DFT results

Q: What does r²SCAN give for ZnCu2GeS2Se2(010) (Pmn21) (13.2 Å thick)?
A: The ionization energy is 5.0 eV.

Q: What does rVV10 give for Ti at the Ag position in AgNCO (Cmcm) (x_Ti = 8.33%) (remark: doubtful: the moment doesn't fit the electron count, so bands are partly filled on this k-mesh)?
A: The calculated largest E_g near the Fermi energy is 1.224 eV and the calculated electronic gap between occupied and empty levels is 0.000 eV.
Experiment gives undoped AgNCO (Cmcm) an optical gap of 4.0 eV (optical).

Task: estimate the HSE result for U4B3C5 (Pmm2).
Answer: density of states within about 0.4 eV of the Fermi energy 0.613 states/eV per atom

Q: What does r²SCAN give for a neutral W antisite on the Ta site in W3Ta2C5 (P-6m2) (40-atom host supercell, chemical potentials taken from the elemental phases)?
A: The E_f is 0.1 eV.

Task: estimate the r²SCAN result for Mo at the Ti position in CuNb2Ti (P4mm) (1 out of 8).
Answer: a 3.288 Å, lattice parameter c 5.966 Å, average of the 14 shortest interatomic distances from the doping site 2.936 Å and volume change per atom -0.267 %

Q: What does r²SCAN give for YCaPS (R3m)?
A: The B_0 is 70 GPa.

Task: estimate the HSE result for AlGdO3 (R-3c).
Answer: largest atomic spin magnetic moment 6.849 μ_B
In experiments on AlGdO3 (Pnma), the ordered moment is 6.1 μB (for Gd, below 0.83 of the Néel temperature, neutron diffraction).

Task: estimate the GGA-PBEsol result for a (010) slab of W4B3 (~8 Å thick, outermost W replaced by Cr).
Answer: magnetic moment per atom 0.4 μ_B/atom

Task: estimate the r²SCAN result for W at the Mo position in AlMo2Nb2C3 (P63/mmc) (x_W = 25%).
Answer: a 3.120 Å, lattice parameter c 23.67 Å, average of the 3 shortest interatomic distances from the doping site 2.086 Å and volume change per atom -0.029 %

Task: estimate the vdW-DF3-opt2 result for corundum-type Ti2O3.
Answer: density of states within about 0.4 eV of the Fermi energy 0.582 states/eV per atom

Q: What does rVV10 give for an atomically thin sheet of TiS3 (Cmcm) (layer count 2) (remark: doubtful: the gap is so narrow that the bands may be inverted)?
A: The reciprocal of the direction-averaged inverse hole effective mass is 0.510 mₑ.

Task: estimate the TASK result for a neutral Mg vacancy (site 1 of 2) in Mg5CuNi2O8 (P4/mmm) (32-atom cell) (remark: doubtful).
Answer: density of states within about 0.4 eV of the Fermi energy 0.156 states/eV per atom, spin polarization P close to the Fermi level 55.81 %, net spin magnetic moment per cell 4.717 μ_B and largest atomic spin magnetic moment 1.572 μ_B

Task: estimate the GAM result for a neutral Ti antisite on the Cu site in Ga2CuNiIr2Ti2 (P-4m2) (32-atom simulation cell).
Answer: density of states within about 0.4 eV of the Fermi energy 0.758 states/eV per atom

Task: estimate the v2-sregTM result for Cd at the Al position in ordered ZrIn0.5Al0.5 (P4/mmm) (1 out of 8).
Answer: density of states within about 0.4 eV of the Fermi energy 0.680 states/eV per atom

Task: estimate the MGGAC result for Al2NiRu2 (I4mm).
Answer: density of states within about 0.4 eV of the Fermi energy 0.961 states/eV per atom

Task: estimate the GGA-PBEsol result for La substituting for Lu in fergusonite LuNbO4 (C2/c) (1 in 4).
Answer: energy of substitution 0.3 eV

Task: estimate the r²SCAN result for Au4VHf(101) (P4/mmm) (12.8 Å thick).
Answer: density of states within about 0.2 eV of the Fermi energy 0.570 states/eV per atom, spin polarization P close to the Fermi level 19.34 % and largest atomic spin magnetic moment 2.487 μ_B

Q: What does HSE give for Al2Cu2STe3 (C2)?
A: The reciprocal of the direction-averaged inverse hole effective mass is 0.344 mₑ.

Q: What does r²SCAN give for P at the O position in hexagonal ZrO (P-62m) (1 out of 18)?
A: The density of states within about 0.4 eV of the Fermi energy is 0.099 states/eV per atom.

Q: What does r2SCAN+D3(BJ) give for P substituting for Te in Pt3S4Te2 (C2/m) (1 in 6)?
A: The a is 6.412 Å, the cell length b is 11.08 Å, the lattice parameter c is 5.141 Å, the average of the 3 shortest interatomic distances from the doping site is 2.411 Å and the volume change per atom is -8.188 %.

Task: estimate the SOGGA result for Ag2CaBa2S4(010) (C2/m) (6.1 Å thick).
Answer: CBM depth below vacuum 3.2 eV

Task: estimate the r²SCAN result for Sn2ZnPdSr(100) (P4/nmm) (4.5 Å thick).
Answer: density of states within about 0.2 eV of the Fermi energy 0.532 states/eV per atom

Q: What does r2SCAN-L give for Sn2PtPd2 (Cmc21) (remark: doubtful: it includes the strain energy of another functional's geometry)?
A: The E_form is -0.4 eV per atom.

Task: estimate the EAM (force field) result for PtCo2Fe(100) (I-4m2) (3.6 Å thick).
Answer: surface formation energy 2.5 J/m2

Q: What does rVV10 give for the (100) surface of MgLa2Co2 (P4/mbm) (10.9 Å film)?
A: The density of states within about 0.2 eV of the Fermi energy is 0.805 states/eV per atom.

Task: estimate the r²SCAN result for ordered Ba0.2Sr0.8O(010) (C2/m) (5.5 Å thick).
Answer: surface formation energy 1.3 J/m2

Task: estimate the r²SCAN result for the (100) surface of Cd2STe (Pmn21) (6.5 Å film).
Answer: ionization energy 5.8 eV

Task: estimate the rSCAN result for a neutral Ru antisite on the Ni site (12-fold site) in SnAl3Ni4RuLa6 (P-6m2) (30-atom host supercell, chemical potentials taken from the elemental phases) (remark: doubtful: it includes the strain energy of another functional's geometry).
Answer: E_f 0.4 eV

Q: What does HSE give for the (010) surface of La3PdGe3 (Imm2) (10.8 Å film) (remark: doubtful: it includes the strain energy of another functional's geometry)?
A: The surface formation energy is 1.3 J/m2.

Task: estimate the DFT-LDA result for a sheet of As2S2Se (P21/c) (1 layer).
Answer: ionization energy 5.8 eV

Task: estimate the HSE06+D3(BJ) result for a neutral Sc vacancy in ScTaO4 (P2/m) (24-atom cell, from the pure elements) (remark: doubtful: it includes the strain energy of another functional's geometry).
Answer: E_f 15.5 eV

Q: What does WC give for GaAl2In2As4Sb (Imm2) (remark: doubtful: it includes the strain energy of another functional's geometry)?
A: The E_form is -0.3 eV per atom.